DFT results

formula & symmetry & theory & result & observed \\
\hline
Ba$_2$SrWO$_6$ & I4/m, #87 & r2SCAN meta-GGA & pressure coefficient of the band gap dE_g/dP 13.2 meV/GPa; calculated derivative of the band gap with respect to ln V -1.49 eV; calculated rate of change of the minimum vertical gap with the natural logarithm of volume -2.30 eV; inverse volume compressibility 113 GPa & - \\
Ta$_3$Mn$_4$Ga & P4/mmm, #123 & r2SCAN meta-GGA & calculated E$_g$ (with SOC) 0.00 eV & - \\
Ag$_3$Sn & P$\bar{6}$m2, #187 & r2SCAN meta-GGA & mean atomic volume 20 Å³/atom & Ag3Sn (Pmmn): volume = 18.49 Å³/atom (diffraction) \\
Cu$_2$Fe$_3$P$_6$TeO$_{24}$ & P1, #1 & r²SCAN+U & calculated band gap of the insulating spin channel 1.67 eV & - \\